Computed values

* SrMgAg2In2 (P-3m1, trigonal): DFT (PBEsol) D(E) averaged from about 0.2 eV below to about 0.2 eV above EF 0.428 states/eV per atom
* YAu2Ge2 (I4/mmm, tetragonal), under an applied pressure of 9 GPa: r2SCAN meta-GGA D(E) averaged from about 0.2 eV below to about 0.2 eV above EF 0.211 states/eV per atom
* Au2Ni2SnSb (I4mm, tetragonal): SOGGA11 D(E) averaged from about 0.2 eV below to about 0.2 eV above EF 0.731 states/eV per atom
* La2RuCu3 (R-3m, rhombohedral): SCAN D(E) averaged from about 0.2 eV below to about 0.2 eV above EF 0.571 states/eV per atom
* Ni7Al (I4/mmm, tetragonal), biaxially strained by +1.5% in the (100) plane: BLYP D(E) averaged from about 0.2 eV below to about 0.2 eV above EF 1.260 states/eV per atom, spin polarization near the Fermi level -66.92 %, largest single-site spin moment (m_max) 0.453 μB
* fcc Ir (Fm-3m), +1.6% uniaxial strain along [110]: rMS-RPBEl D(E) averaged from about 0.2 eV below to about 0.2 eV above EF 0.884 states/eV per atom, average Fermi velocity 8.021 10⁵ m/s, direction-averaged Drude plasma frequency 10.66 eV, (ρλ)_avg over directions 3.731 10⁻¹⁶ Ω m², E_strained − E_unstrained 6.836 meV/atom, σ (uniaxial, tension positive) 9.629 GPa [observed: Ir (Fm-3m): product of resistivity and mean free path 3.8 10⁻¹⁶ Ω m² (film, 295 K, by Fuchs' model, Fuchs-Sondheimer fit of resistivity against thickness)]
* VPt5 (Cmmm, orthorhombic), in the TiPt5 lattice: rev-vdW-DF2 D(E) averaged from about 0.2 eV below to about 0.2 eV above EF 1.191 states/eV per atom, spin polarization near the Fermi level 22.42 %, largest single-site spin moment (m_max) 0.722 μB
* OsPdSb (F-43m): r²SCAN+SOC D(E) averaged from about 0.2 eV below to about 0.2 eV above EF 0.530 states/eV per atom, average Fermi velocity 5.903 10⁵ m/s
* HfWGe2Si2 (P4mm, tetragonal), in the NbWGe2Si2 lattice: HSE03+SOC D(E) averaged from about 0.2 eV below to about 0.2 eV above EF 0.245 states/eV per atom
* Hf4N2AsTe (P-6m2, hexagonal), in the Hf4C2AsTe lattice: r²SCAN+D3(BJ) D(E) averaged from about 0.2 eV below to about 0.2 eV above EF 0.395 states/eV per atom
* Ca2ZnNi2 (Immm, orthorhombic), biaxially strained by +1.6% in the (100) plane: HSE06 hybrid DFT D(E) averaged from about 0.2 eV below to about 0.2 eV above EF 0.372 states/eV per atom, E_strained − E_unstrained 2.246 meV/atom, ⟨σ∥⟩ (tension positive) 1.173 GPa
* Ta3W2 (R-3m): vdW-DF3-opt2 D(E) averaged from about 0.2 eV below to about 0.2 eV above EF 0.842 states/eV per atom
* MoPt2-type WPt2, under an applied pressure of 4 GPa: HSE06 hybrid DFT D(E) averaged from about 0.2 eV below to about 0.2 eV above EF 0.428 states/eV per atom, average Fermi velocity 6.903 10⁵ m/s
* ZnLaCoAl2 (P4/mmm, tetragonal): r2SCAN meta-GGA D(E) averaged from about 0.2 eV below to about 0.2 eV above EF 0.290 states/eV per atom
* BaYB2O6 (R-3): HSE06 hybrid DFT (remark: doubtful: the average over energy may be far from the value at the Fermi level itself, and can even change the other way) D(E) averaged from about 0.2 eV below to about 0.2 eV above EF 0.719 states/eV per atom
* Mg2AuAg (P4/mmm, tetragonal): r²SCAN+rVV10 D(E) averaged from about 0.2 eV below to about 0.2 eV above EF 0.263 states/eV per atom, average Fermi velocity 12.49 10⁵ m/s
* Ta2P3 (P-6m2, hexagonal): vdW-DF D(E) averaged from about 0.2 eV below to about 0.2 eV above EF 0.728 states/eV per atom
* ZrV3B4 (Pmm2, orthorhombic), in the ZrTa3B4 lattice: LAK D(E) averaged from about 0.2 eV below to about 0.2 eV above EF 0.403 states/eV per atom
* Ni6InSb (P-6m2), on the lattice of Pd6InSb: OFR2 D(E) averaged from about 0.2 eV below to about 0.2 eV above EF 1.285 states/eV per atom
* TaNb2S2Se4 (P3m1, trigonal): mTASK D(E) averaged from about 0.2 eV below to about 0.2 eV above EF 0.566 states/eV per atom
* TiCuZn (P4mm, tetragonal): SOGGA D(E) averaged from about 0.2 eV below to about 0.2 eV above EF 0.895 states/eV per atom
* MnCoTe (F-43m): DFT-LDA D(E) averaged from about 0.2 eV below to about 0.2 eV above EF 0.422 states/eV per atom, average Fermi velocity 4.538 10⁵ m/s, spin polarization near the Fermi level 99.98 %, largest single-site spin moment (m_max) 3.278 μB
* V2Cr3 (I4/mmm, tetragonal), biaxially strained by +1% in the (110) plane: MS0 D(E) averaged from about 0.2 eV below to about 0.2 eV above EF 0.667 states/eV per atom, E_strained − E_unstrained 2.528 meV/atom, ⟨σ∥⟩ (tension positive) 3.265 GPa
* TiRhAg2 (I4/mmm, tetragonal), under an applied pressure of 1.5 GPa: DFT (PBEsol) D(E) averaged from about 0.2 eV below to about 0.2 eV above EF 0.415 states/eV per atom, average Fermi velocity 4.059 10⁵ m/s